When silver tetrathioarsenate in #31 is calculated with HLE16, the calculated largest Eg near the Fermi energy is 1.572 eV and the calculated occupied-unoccupied gap is 1.297 eV. We ran DD-r²SCANH+SOC on a neutral Hg antisite on the Zn site (site 2 of 7) in HgZn₇SeTe₇ in #6 (32-atom cell) and found that its calculated largest Eg near the Fermi energy is 1.405 eV and its calculated occupied-unoccupied gap is 1.405 eV. Experiment gives undoped ZnSe (wurtzite, P63mc) a band gap of 2.83 eV (300 K, direct). We ran DFT-LDA on Ta substituting for Zn in wurtzite ZnSe in P63mc (6.25% Ta) and found that its calculated largest Eg near the Fermi energy is 1.326 eV and its calculated occupied-unoccupied gap is 0.000 eV. We ran HSE on the neutral Li interstitial in Sc₂InGaN₄ in #47 (32-atom cell) and found that its calculated largest Eg near the Fermi energy is 1.316 eV and its calculated occupied-unoccupied gap is 0.000 eV. We ran HSE on Au at the Sn position in PbSn₂Se₂Te in #4 (1 in 8) and found that its calculated largest Eg near the Fermi energy is 0.781 eV and its calculated occupied-unoccupied gap is 0.000 eV. We ran r²SCAN on S substituting for F (site 1 of 3) in NiBF5 in C2/c (1 in 20) (remark: not the ground state; doubtful) and found that its calculated largest Eg near the Fermi energy is 1.575 eV and its calculated occupied-unoccupied gap is 1.575 eV. When a neutral In antisite on the Ga site (site 2 of 2) in InGa₂P₃ in #31 (24-atom cell) is calculated with RS-DDH, the calculated largest Eg near the Fermi energy is 1.856 eV and the calculated occupied-unoccupied gap is 1.856 eV. We ran r²SCAN on Na substituting for Ba in Ba2LaRuO6 in P-1 (1 in 6) (remark: not the ground state) and found that its calculated largest Eg near the Fermi energy is 0.701 eV and its calculated occupied-unoccupied gap is 0.000 eV. In experiments on undoped SiO2 (phase not stated), the band gap is 9.0 eV (indirect). We ran GGA-PBEsol on Pt substituting for Si in SiO2 in I-42d (1 in 16) and found that its calculated largest Eg near the Fermi energy is 1.893 eV and its calculated occupied-unoccupied gap is 0.445 eV. We ran DSH on La₂OS₂ in #72 and found that its calculated largest Eg near the Fermi energy is 2.350 eV and its calculated occupied-unoccupied gap is 2.350 eV. When GaAl₂B₂As₅ in #160 is calculated with HSE, the calculated largest Eg near the Fermi energy is 0.996 eV and the calculated occupied-unoccupied gap is 0.996 eV. We ran r²SCAN on a neutral vacant Na site (site 1 of 2) in Na₂ScAgCl₆ in #146 (30-atom cell) and found that its calculated largest Eg near the Fermi energy is 3.406 eV and its calculated occupied-unoccupied gap is 0.000 eV. When Se substituting for Te (next to 3 Cd and 1 Hg) in Cd2HgTe3 in P3m1 (1 in 12) is calculated with r²SCAN, the calculated largest Eg near the Fermi energy is 0.393 eV and the calculated occupied-unoccupied gap is 0.393 eV. We ran r²SCAN on Sn substituting for As in CaMgAsO4F in C2/c (1 in 4) and found that its calculated largest Eg near the Fermi energy is 3.330 eV and its calculated occupied-unoccupied gap is 1.157 eV. When In₂Ga₂SeTe₃ in #156 is calculated with evGW@r²SCAN (remark: doubtful), the calculated largest Eg near the Fermi energy is 0.214 eV and the calculated occupied-unoccupied gap is 0.214 eV. As measured, undoped BaSe3 (P-421m) has a band gap of 1.6 eV (powder, optical absorption edge). When a neutral vacant Ba site in barium triselenide in #7 (32-atom cell) is calculated with HSE, the calculated largest Eg near the Fermi energy is 1.294 eV and the calculated occupied-unoccupied gap is 0.000 eV. We ran DD-r²SCANH on a neutral vacant F site (site 2 of 5) in Ag₃PtF₇ in #8 (33-atom cell) (remark: doubtful) and found that its calculated largest Eg near the Fermi energy is 2.767 eV. We ran HSE on Sn at the Ga position (site 4 of 4) in In₂Ga₄P₅Sb in #8 (1 in 12) and found that its calculated largest Eg near the Fermi energy is 0.934 eV and its calculated occupied-unoccupied gap is 0.000 eV. We ran WC on Cd₂ZnS₂Se in #8 and found that its calculated largest Eg near the Fermi energy is 0.718 eV and its calculated occupied-unoccupied gap is 0.718 eV. When Ta at the Nb position in Ca₂LaNbO₆ in #7 (1 in 4) is calculated with r²SCANh, the calculated largest Eg near the Fermi energy is 4.968 eV and the calculated occupied-unoccupied gap is 4.968 eV. We ran HSE on Au at the Cd position in CdInPS in #160 (1 in 7) and found that its calculated largest Eg near the Fermi energy is 1.385 eV and its calculated occupied-unoccupied gap is 0.000 eV. When Si substituting for P (site 1 of 4) in Ga5AlP6 in Pmm2 (1 in 12) is calculated with r²SCAN+D4, the calculated largest Eg near the Fermi energy is 1.331 eV and the calculated occupied-unoccupied gap is 0.000 eV. When a neutral vacant In site (site 2 of 2) in In₂Al₂P₃As in #156 (32-atom cell) is calculated with DFT-LDA, the calculated largest Eg near the Fermi energy is 0.999 eV and the calculated occupied-unoccupied gap is 0.000 eV. We ran optB88-vdW on In at the Sn position in BaAu₂SnS₄ in #20 (1 in 4) and found that its calculated largest Eg near the Fermi energy is 0.705 eV and its calculated occupied-unoccupied gap is 0.000 eV. In experiments on undoped PtS2 (P-3m1), the band gap is 0.95 eV. We ran GGA-PBEsol on Ti at the Pt position in 1T-platinum disulphide (1 in 9) and found that its calculated largest Eg near the Fermi energy is 0.473 eV and its calculated occupied-unoccupied gap is 0.473 eV. When a neutral vacant Ca site in CaB₁₂Sn in #225 (56-atom cell) is calculated with LAK, the calculated largest Eg near the Fermi energy is 0.455 eV and the calculated occupied-unoccupied gap is 0.000 eV. When a neutral Ga antisite on the In site in InGa₃P₂As₂ in #156 (32-atom cell) is calculated with HSE, the calculated largest Eg near the Fermi energy is 1.437 eV and the calculated occupied-unoccupied gap is 1.437 eV. Experimentally, undoped TiO2 (phase not stated) has a band gap of 3.05 eV (above 800 K). When Ca at the Ti position in ramsdellite titanium(IV) oxide (12.5% Ca) is calculated with DD-PBE0 (remark: doubtful), the calculated largest Eg near the Fermi energy is 2.110 eV. When Mg₇CoGe₆O₂₁ in #1 (far pair) is calculated with HSE (remark: doubtful), the calculated largest Eg near the Fermi energy is 2.852 eV. When CsLi₂BiBr₆ in #148 is calculated with HSE, the calculated largest Eg near the Fermi energy is 4.211 eV and the calculated occupied-unoccupied gap is 4.211 eV. When O at the F position in potassium tetrafluoroargentate in #140 (12.5% O) is calculated with HSE, the calculated largest Eg near the Fermi energy is 3.520 eV, the calculated occupied-unoccupied gap is 3.123 eV, the cell spin magnetic moment is 1 μ_B and the largest local magnetic moment (spin contribution) is 0.898 μ_B. When BaSe₂Mo₂O₁₁ in #36 is calculated with HSE06@PBE, the calculated largest Eg near the Fermi energy is 4.252 eV and the calculated occupied-unoccupied gap is 4.252 eV.